Computed values

With r²SCAN, we obtain for cerium rhodium boride (CeRh3B2) [No. 191] a V/N of 13.3 Å3/atom. Measurements on CeRh3B2 (P6/mmm) find a volume of 13.30 Å³/atom (diffraction).
Calculations on intermetallic Ca4Ga2Sn5 [No. 10] with r²SCAN yield a Ca 3d partial density of states at the Fermi level per eV per Ca atom of 0.28, a Ga 4s partial density of states at the Fermi level per eV per Ga atom of 0.055, a Ga 4p partial density of states at the Fermi level per eV per Ga atom of 0.39, a Sn 5s partial density of states at the Fermi level per eV per Sn atom of 0.067 and a Sn 5p partial density of states at the Fermi level per eV per Sn atom of 0.36.
Calculations on calcium titanium nitride (Ca4TiN4) [No. 2] with r²SCAN yield a C45 of -2.7 GPa, a C46 of 7.2 GPa and a C56 of 1.5 GPa.
With r²SCAN, we obtain for intermetallic Ba2CuIn7 [No. 115] a CIELAB lightness of 80, a CIE a* of 2, a b* coordinate in CIELAB colour space of -3 and a CIE 1976 a,b chroma of 4.
With r²SCAN, we obtain for calcium yttrium protactinium oxide (Ca2YPaO6) [No. 146] a density of states effective mass for electrons of 35 m0, a conduction band effective density of states Nc at 300 K of 5.2e+21 per cm³, an E_CB2 − E_CB1 of 0.53 eV, a hole eff. mass of 2.4 m0, a hole DOS effective mass of 5.3 m0 and a VB effective density of states at 300 K of 3e+20 per cm³.
With r²SCAN, we obtain for Pd3Cu [I4/mmm] a saturation magnetization of 0.13 T and a spin polarization at the Fermi level of -50 %.
With r2SCAN+U shifted to the HSE06 gap, we obtain for potassium chromium titanium oxide (K3Cr3TiO8) [No. 166] a zero-frequency electronic refractive index of 1.95, an optical permittivity ε_opt of 3.81, a refractive index n (λ = 589 nm) of 2.00, a long-wavelength Δn of 0.163, a 589 nm birefringence of 0.183 and an Abbe's number of 30.
Calculations on indium gallium thorium bromide (InGaThBr6) [No. 163] with r2SCAN+rVV10 yield an effective mass of holes in the a–b plane of 0.89 m0 and a c-axis hole effective mass of 2.5 m0.
Calculations on Tl6TaCl12 [R-3] with r2SCAN+rVV10 yield a Fermi-level DOS including spin-orbit effects of 0.59 per eV per atom.
With r²SCAN, we obtain for intermetallic SrMg3Au2 [No. 191] an imaginary dielectric function ε2 (interband only) at 3 eV of 3.4 and an imaginary dielectric function ε2 (interband only) at 5 eV of 3.4.
With r2SCAN+rVV10, we obtain for thallium molybdenum selenide (TlMo3Se3) [No. 176] an intensity reflection coefficient at 450 nm of 44 %, an intensity reflection coefficient at 550 nm of 46 %, an intensity reflection coefficient at 633 nm of 41 % and an intensity reflection coefficient at 650 nm of 40 %.
With r²SCAN, we obtain for potassium titanium sulfide (K4Ti3S14) [No. 15] a C46 of -0.6 GPa.
With r²SCAN, we obtain for dysprosium titanium germanide (DyTiGe) [No. 129] a bulk modulus of 93 GPa.
With r²SCAN, we obtain for Y4ScMg5 [P4/mmm] a number of 4d electrons per yttrium atom in filled states of 2.5, a mean energy of the filled yttrium 4d states measured from the Fermi level of -1.08 eV, a number of 3d electrons per scandium atom in filled states of 2.0 and a mean energy of the filled scandium 3d states measured from the Fermi level of -0.88 eV.
With r²SCAN, we obtain for intermetallic Ni2Pd3Au [No. 123] an imaginary dielectric function ε2 (interband only) at 3 eV of 11 and an imaginary dielectric function ε2 (interband only) at 5 eV of 4.7.
With r2SCAN+rVV10, we obtain for yttrium antimonide (YSb2) [No. 12] a principal EFG component Vzz at the Y site of 1.83 ×10²¹ V/m² and an Y quadrupolar asymmetry parameter ηQ of 0.69.
With HSE, we obtain for thallium silver iron chloride (TlAgFe2Cl8) [No. 148] a theoretical energy band gap of 2.87 eV.
With r²SCAN, we obtain for (O2)Zn2F5 [No. 65] an intensity reflection coefficient at 450 nm of 6 %, an intensity reflection coefficient at 550 nm of 3 %, an intensity reflection coefficient at 633 nm of 15 % and an intensity reflection coefficient at 650 nm of 20 %.
Calculations on strontium yttrium sulfide (SrY2S3) [No. 164] with r²SCAN yield a modulus of rigidity of 45.5 GPa, a modulus of elasticity of 115 GPa, a Poisson ratio of 0.26, a density of 4.37 g/cm³, a bulk modulus (K) of 79.9 GPa and a universal anisotropy index A^U of 1.5.
Calculations on C16H16O2S [No. 2] with r2SCAN+rVV10 yield a bulk modulus of 14 GPa.
Calculations on tantalum ruthenium germanide (Ta4Ru5Ge) [No. 123] with r²SCAN yield an unscreened Drude plasma frequency ħω_p of 4.67 eV, a minimum principal-axis bare plasma energy ħω_p,min of 2.61 eV, a lowest plasmon energy of 16.50 eV, a solar energy absorption of an opaque layer of 42 %, a daylight transmittance of a 10 nm film of 19 % and a hyperbolic bandwidth of 0.00 eV.
Calculations on the 121Sb Mössbauer spectrum of RbTiSbO4 [P21/m] with r²SCAN yield a δIS (Sb, rel. to InSb) of -2.41 mm/s, a Sb quadrupole coupling constant of 14.65 mm/s, a principal EFG component Vzz at the Sb site of -33.4 ×10²¹ V/m² and a Sb quadrupolar asymmetry parameter ηQ of 0.15.
Calculations on intermetallic YMg2Ag4Zn [No. 166] with r²SCAN yield a wavelength of the reflectance dip of 510 nm and a reflectance at the dip of 57 %.
Calculations on Zr3TiAs2 [Immm] with r²SCAN yield a mean Zr Bader volume of 16.7 Å3, a mean Ti Bader volume of 13.0 Å3 and a mean As Bader volume of 24.8 Å3.
With r²SCAN, we obtain for aluminum tantalum oxide (AlTaO4) [No. 14] a density of states effective mass for electrons of 2.3 m0, a conduction band effective density of states Nc at 300 K of 8.6e+19 per cm³, an E_CB2 − E_CB1 of 0.15 eV, a hole eff. mass of 2.4 m0, a hole DOS effective mass of 2.8 m0 and a VB effective density of states at 300 K of 1.2e+20 per cm³.
With r²SCAN, we obtain for intermetallic Ti4MnBi2 [No. 140] a Mn NQCC (absolute value) of 10.6 MHz, a max. NQR freq. (Mn) of 3.19 MHz, a principal EFG component Vzz at the Bi site of 19.3 ×10²¹ V/m², a Bi quadrupolar asymmetry parameter ηQ of 0.39, a Bi NQCC (absolute value) of 197 MHz and a max. NQR freq. (Bi) of 32.5 MHz.
Calculations on LaCo2SbAs [No. 129] with r²SCAN yield a principal EFG component Vzz at the La site of -2.49 ×10²¹ V/m², a La quadrupolar asymmetry parameter ηQ of 0.78, a La NQCC (absolute value) of 12.4 MHz, a max. NQR freq. (La) of 2.48 MHz, a principal EFG component Vzz at the Sb site of 2.25 ×10²¹ V/m² and a Sb quadrupolar asymmetry parameter ηQ of 0.38.
With r²SCAN, we obtain for intermetallic Ni5IrGa6 [No. 12] a theoretical energy band gap of 0.00 eV.
Calculations on yttrium cobalt bromide (Y6CoBr10) [No. 2] with r2SCAN+rVV10 yield a hole effective mass mh* at 10° to the [01−1] axis of 2.2 m0, a hole effective mass mh* at 11° to the [1−1−1] axis of 3.3 m0 and a hole effective mass mh* at 18° to the [111] axis of 7.1 m0.
Calculations on BaEuI2Br2 [No. 13] with r2SCAN+rVV10 yield a V/N of 40.5 Å3/atom.
With r2SCAN+rVV10, we obtain for barium silver bismuth antimonide (Ba2Ag4Bi3Sb) [No. 115] an enthalpy of formation of -0.48 eV per atom.
With r²SCAN, we obtain for strontium scandium bismuth sulfide (Sr2Sc2Bi2S) [No. 139] an average spin moment per Sc atom including induced moments of 0.68 Bohr magnetons.